Computed values

Compound; Space group; Case; lab value; Theory; Remark; Calculated energy band gap [eV]
TaVCSi; P3̄m1, trigonal; -; -; DFT-HSE06; -; 0.00
SnGe₃Si; Imm2, orthorhombic; -; -; DFT-r2SCAN; doubtful: the gap is so narrow that the bands may be crossed or inverted; 0.08
Pd₂Cl₃F₅; Cm, monoclinic; -; -; DFT-PBEsol; -; 0.00
W₄NiGaC₂; P6̄m2, hexagonal; at the lattice parameters of V₄NiGaC₂; -; DFT (LDA); -; 0.00
SrLi₂SiTe₄; I4̄2m, tetragonal; +0.8% isotropic strain within the (001) plane; -; DFT-HSE06; -; 1.31
MgZnTe₂; P4̄m2, tetragonal; +2.4% [001] uniaxial strain; -; rSCAN; -; 2.02
HfSnS₄; P3m1, trigonal; -; -; DFT (LDA); -; 1.01
RbK₂ReO₄; I4̄, tetragonal; -; -; LC-ωPBE; -; 9.20
post-perovskite CaSnO₃; -; uniaxial [100] strain of +2%, laterally clamped; unstrained CaSnO3 (Pnma): band gap 4.6 eV (powder, diffuse reflectance); GW (G0W0@PBEsol); -; 3.95
RbLiSnCl₆; P312, trigonal; at 1 GPa; -; HISS; -; 5.13
La₂N; P4/mmm, tetragonal; -; -; WC; -; 0.00
TaMo₇; Im3̄m, cubic; -; -; r2SCAN+SOC; -; 0.00